OFR2 gives Zr₂AuAs₄ (P-4m2) a mean density of states in a window of roughly ±0.2 eV centred on E_F of 0.230 states/eV per atom.
PBEsol gives IrCuMg₄ (P4/mmm) a mean density of states in a window of roughly ±0.2 eV centred on E_F of 0.341 states/eV per atom, an unscreened plasma energy averaged over polarisation directions of 5.528 eV, a basal-plane Drude plasma energy ħω_p of 5.546 eV, a c-axis Drude plasma frequency of 5.492 eV, a mean ρ_0 × λ over crystal directions of 13.66 10⁻¹⁶ Ω m² and a product of resistivity and electron mean free path in the ab plane of 13.64 10⁻¹⁶ Ω m².
r2SCAN predicts that Mn₂CoGa (F-43m) (remark: doubtful: the run may have ended in a false, metastable or unconverged electronic or spin state) has a mean density of states in a window of roughly ±0.2 eV centred on E_F of 0.252 states/eV per atom, an average Fermi velocity of 6.705 10⁵ m/s, a near-E_F spin polarization of 67.99 % and a highest spin magnetic moment among all atomic sites of 3.675 μB.
In the lab, MnRu2Sb (Fm-3m) shows an ordered moment of 4.4 μB (for Mn, neutron diffraction). r2SCAN predicts that Heusler MnRu₂Sb has a mean density of states in a window of roughly ±0.2 eV centred on E_F of 0.598 states/eV per atom, an average Fermi velocity of 3.315 10⁵ m/s, a near-E_F spin polarization of 88.70 % and a highest spin magnetic moment among all atomic sites of 3.834 μB.